Calculated properties

Within MACE-MPA-0 (machine-learned potential), O2Ti (space group P63/mmc) is found to have a V/N of 25 Å^3/atom. Experimentally, O2Ti (P42/mnm) has a volume of 10.39 Å³/atom (300 K, diffraction).

Within HSE06 hybrid DFT, Ru3Si (space group Fm-3m) is found to have a V/N of 14 Å^3/atom.